formula & symmetry & method & result & measured \\
\hline
Li2In2GeSe6 & No. 9 & r2SCAN0 & E_f -0.9 eV atom⁻¹ & - \\
KTiO(AsO4) & No. 33 & GGA-PBE & calculated lowest direct bandgap 3.20 eV & optical gap 3.22 eV (along b, polarized transmission) \\
Hf2InC MAX phase & No. 194 & r2SCAN+rVV10 & speed of sound for longitudinal waves 4.94 km/s; transverse elastic wave velocity 3.00 km/s; Debye temperature θD 380 K & Debye temperature 330 K (211 MAX phase, calorimetric) \\
IrSb3 & Im-3 & HSE & E_f -0.5 eV atom⁻¹ & formation enthalpy -182 kJ/mol, or -0.4716 eV/atom (powder, high-temperature direct synthesis calorimetry) \\